Simulation summary

HfTaNb2Ni4Si8 (I4mm) (spins ferromagnetic) was studied in HSEsol, where its total magnetic moment per atom equals 0.2 μB per atom.

Si₉C₇ (P3m1, trigonal) (under an applied pressure of 8 GPa) was studied in rev-vdW-DF2, where its DOS near EF (about ±0.4 eV) equals 0.209 states/eV per atom.

Zn3N2 (R-3c) was studied in LAK, where its computed band gap equals 0.4 eV. In experiments on Zn3N2 (cubic anti-bixbyite, Ia-3), the optical gap is 1.35 eV (film, optical transmittance and reflectance).

Within HSE06, KCsGe₂H₆ (Pm, monoclinic) (same cell size and shape as RbKGe₂H₆) is found to have a bulk modulus B of 15 GPa.

NiPu₂ (P6̄2m, hexagonal) was studied in PET-OMat-S (machine-learned potential) (remark: not the ground state; without LO-TO splitting), where its top zone-centre optical mode equals 160 cm-1.

Within HSE06, Co₅Zr (F4̄3m, cubic) (-3.6% [111] uniaxial strain, lateral dimensions fixed) is found to have a DOS near EF (about ±0.2 eV) of 0.357 states/eV per atom, a spin polarization near the Fermi level of -8.18 % and a largest single-site spin moment (m_max) of 1.863 Bohr magnetons.

Within optB86b-vdW, ditungsten trinitride (P6₃/mmc, hexagonal) (+3.6% uniaxial deformation along [0001]) is found to have a DOS near EF (about ±0.2 eV) of 0.402 states/eV per atom, an E(ε) − E(0) of 2.679 meV per atom and a uniaxial stress (tension positive) of 2.162 GPa.

Within SevenNet-0 (machine-learned potential), MgYNO (Pca21) is found to have a bulk modulus B of 108 GPa.

Within rMGGAC, C6H12N2S4 (P-1) (remark: doubtful) is found to have a hole effective mass mh* harmonically averaged over directions of 4.070 mₑ.

Within PET-MAD-S 1.6+D3(BJ) (machine-learned potential), C₄H₁₀N₂O₄ (P2₁2₁2₁, orthorhombic) (under an applied pressure of 2 GPa) is found to have a volume per atom of 7 A^3/atom. Measurements on C4H10N2O4 (P212121) at ambient pressure find a volume of 8.11 Å³/atom (diffraction).

Within rev-vdW-DF2, 4Hc-tantalum diselenide (+0.5% (0001) biaxial strain) is found to have a DOS near EF (about ±0.4 eV) of 0.681 states/eV per atom, an E(ε) − E(0) of 0.719 meV per atom and an average in-plane stress (tensile positive) of 0.990 GPa.

Ag₅Ge (R32, rhombohedral) was studied in MACE-MPA-0 (machine-learned potential), where its formation energy from the elements equals 0.1 eV/atom.